Computed values

DFT-PBEsol gives rock salt calcium sulfide (space group Fm-3m) (remark: without LO-TO splitting) a top zone-centre optical mode of 230 cm⁻¹. In experiments on CaS (Fm-3m), the highest zone-centre phonon is 232 cm⁻¹ (infrared spectroscopy).
PET-OMat-S (machine-learned potential) gives ordered Mg0.5Zn0.5O (space group P-6m2) (+1% uniaxial strain along [1-100]) (remark: without LO-TO splitting) a top zone-centre optical mode of 482 cm⁻¹.
DFT-PBEsol predicts that half-Heusler LiCdN (space group F-43m) has a V/N of 12 Å3/atom.
PET-OMAD-S (machine-learned potential) predicts that chalcopyrite zinc tin arsenide (space group I-42d) has a single-crystal elastic constant C44 of 38.88 GPa, a VRH Poisson's ratio of 0.286, a longitudinal wave velocity of the polycrystalline aggregate of 4.186 km/s, a polycrystalline transverse sound velocity of 2.293 km/s and a θ_D from elastic constants of 260.1 K. In experiments on ZnSnAs2 (I-42d), the transverse speed of sound is 2.49 km/s and the Debye temperature is 271 K (chalcopyrite, calorimetric, 0 K value, low-temperature specific heat).
DFT-PBEsol predicts that B3SbAs2 (space group Imm2) has a mass density of 5.619 g/cc, a mean NN distance of 2.094 Å, an average distance from As to its 4 nearest neighbors of 2.085 Å and an average distance from Sb to its 4 nearest neighbors of 2.242 Å.
WC gives IrRhAg2 (space group P3m1) a DOS within ~0.2 eV of E_F of 0.892 states/eV per atom and an average Fermi velocity of 3.940 10⁵ m/s.
DFT-PBE gives Al2GaN3 (space group Immm) a m_e* of 0.37 m_e.
PW91 gives D022 vanadium trialuminide (space group I4/mmm) (+2% biaxial strain in the (001) plane) (remark: doubtful) a DOS within ~0.2 eV of E_F of 0.221 states/eV per atom.
DFT-PBEsol gives hcp hafnium (space group P63/mmc) a single-crystal elastic constant C33 of 209.1 GPa, a single-crystal elastic constant C44 of 52.25 GPa, a highest Γ-point phonon frequency of the simulation cell of 140.2 cm⁻¹, a VRH Poisson's ratio of 0.290, a longitudinal wave velocity of the polycrystalline aggregate of 3.714 km/s and a polycrystalline transverse sound velocity of 2.019 km/s. In experiments on it, the C33 is 196.9 GPa (single crystal, 300 K), the C44 is 57.9 GPa (hcp, single crystal, 173 K, contains 4.1 mass% Zr), the Poisson's ratio is 0.26 (hcp, 298 K), the longitudinal speed of sound is 3.86 km/s (ultrasonic) and the transverse speed of sound is 2000 m/s (hcp).
DFT-PBEsol gives TiAgAl2 (space group P-6m2) a V/N of 16 Å3/atom.
DFT-PBEsol gives RuNiSi2 (space group P4/mmm) a lattice parameter a of 2.908 Å, a c of 5.526 Å, a mass density of 7.671 g/cc and a mean NN distance of 2.455 Å.
DFT-PBEsol gives ordered Sc0.5Al0.5N (space group R-3m) (remark: doubtful) a lattice thermal conductivity κ_L along c at room temperature of 26.02 W/(m K).
DFT-r2SCAN gives delafossite CuRhO2 (space group R-3m) a calculated bandgap energy of 1.0 eV. Measurements on CuRhO2 (R-3m) find an optical gap of 1.9 eV (roughly, at an unstated temperature, by diffuse reflectance, on a powder).
DFT-PBEsol gives hexagonal titanium diboride (at 3 GPa) a V/N of 8 Å3/atom. Experiment gives TiB2 (P6/mmm) at ambient pressure a volume of 8.59 Å³/atom (diffraction).
TASK gives zinc blende beryllium selenide (space group F-43m) a m_e* of 0.33 m_e.
rev-vdW-DF2 predicts that TaRuRhTi (space group P4mm) has a DOS within ~0.2 eV of E_F of 0.822 states/eV per atom and an average Fermi velocity of 3.660 10⁵ m/s.